compound  space group  case  functional  remark  result  experiment
copper aluminium diselenide  Amm2, no. 38  -  rev-vdW-DF2  -  volume 20.4 Å³/atom  CuAlSe2 (I-42d): volume 21.54 Å³/atom (diffraction)
Mg2TiSiO6  R3, no. 146  neutral magnesium antisite on the titanium site (Mg(Ti)), calculated in a cell of 40 atoms  GGA-PBE  -  net spin moment of the cell 1.999 μB; largest spin moment on one atom 0.206 μB  -
Ti2CO  R-3m  -  MACE-MPA-0 (machine-learned potential)  -  shear modulus (Hill average) 117.7 GPa; Young's modulus (Hill average) 298.2 GPa; elastic constant C11 391.3 GPa; elastic constant C12 128.8 GPa; elastic constant C13 124.3 GPa; elastic constant C33 377.9 GPa  -
Ba2CuO3(001) surface  Immm, no. 71  thickness t = 19.5 Å  GGA-PBEsol  -  mean distance to the nearest neighbour 2.183 Å; distance between the film's outermost nuclei 16.77 Å; shortest distance between two atoms 1.890 Å  -
2H-WTe2  P63/mmc  -  rev-vdW-DF2  -  lattice constant a 3.540 Å; lattice constant c 14.17 Å; density 9.481 g/cm³; mean distance to the nearest neighbour 2.734 Å; mean spacing of the layers 7.085 Å  WTe2 (orthorhombic, Pmn21): density 9.43 g/cm³ (298 K)
Sr2HfZrO6  P4/mbm, no. 127  -  GGA-PBEsol  -  mean electronic relative permittivity 4.563  -
VNbN2  P3m1  (11-20) surface, 9.3 Å film  GGA-PBEsol  doubtful: it includes the strain energy of another functional's geometry  surface energy 1.65 J/m2  -
zinc-blende indium(III) antimonide(110) surface  -  thickness t = 11.7 Å  BLYP  -  electron affinity 3.87 eV  electron affinity 4.59 eV (single crystal, (110) face, photoelectric threshold minus gap)
fcc nickel(111) surface  -  thickness t = 8.0 Å  PW91  -  magnetic moment 0.65 μB/atom  -
Bi  -  (0001) film, about 8 Å thick, with Sb for the outermost Bi  GGA-PBEsol  doubtful  work function 4.73 eV  -
trigonal LN  -  -  GGA-PBEsol  doubtful  lattice constant c 13.81 Å  a = 5.138, c = 13.848 Å (diffraction)
C49 titanium disilicide(001) surface  Cmcm, no. 63  thickness t = 3.6 Å  rVV10  doubtful  density of states within about 0.2 eV of the Fermi level 0.719 states/eV per atom  -
2H-CuInO2  P63/mmc  neutral Cu-on-In antisite, 32-atom cell  r²SCANh+D4  -  net spin moment of the cell 2 μB; largest spin moment on one atom 0.868 μB  -
ordered MoS0.25Se1.75  P3m1, no. 156  neutral vacancy on the molybdenum sublattice (V(Mo)) (site 4 of 4), 36-atom host supercell, chemical potentials taken from the elemental phases  rev-vdW-DF2  -  formation energy 5.48 eV  -
HInO2  Pmn2_1, no. 31  neutral vacancy on the oxygen sublattice (V(O)) (site 2 of 2), 32-atom host supercell, chemical potentials taken from the elemental phases  r²SCAN+D3(BJ)-ATM  -  formation energy 4.54 eV  -
2H-WSe2  P63/mmc  neutral Se vacancy, 24-atom cell, W-rich  PET-OMat-S+D3(BJ) (machine-learned potential)  -  formation energy 2.59 eV  -
Si3GeSn2(100) surface  I-4m2, no. 119  4.1 Å layer with hydrogen surface passivation  PW91  doubtful: it includes the strain energy of another functional's geometry  surface energy relative to the bulk and H2 molecules 0.135 J/m²  -
TaMoSSe3  P3m1, no. 156  neutral vacancy on the molybdenum sublattice (V(Mo)), 24-atom host supercell, chemical potentials taken from the elemental phases  PBE+D3(BJ)  -  formation energy 5.67 eV  -
BC31  -  two-dimensional (2D) nanosheet  GGA-PBE  doubtful  largest spin moment on one atom 0.025 μB  -
tetragonal bismuth oxide iodide  -  two-dimensional (2D) nanosheet, 1L  HSEsol  -  theoretical smallest direct gap 2.673 eV  bulk BiOI (P4/nmm): smallest direct gap 1.94 eV (298 K, optical absorption)
HfZrMo2W2  Imm2  -  GGA-PBE  -  density 12.47 g/cm³; mean distance to the nearest neighbour 2.840 Å; lattice constant a 5.359 Å; lattice constant b 5.412 Å; lattice constant c 7.613 Å; mean distance from W to its 6 nearest neighbours 2.697 Å  -
aluminum oxide  -  (0001)-oriented slab, thickness: approx. 9 Å  PBE0@PBE  -  theoretical band gap 7.31 eV  -
RbLuOS  R3m  (11-20) surface, 5.5 Å film  r²SCAN  -  electron affinity 1.96 eV  -
MnCo(11-20) surface  P-6m2, no. 187  thickness t = 7.3 Å  WC  doubtful  work function 4.09 eV  -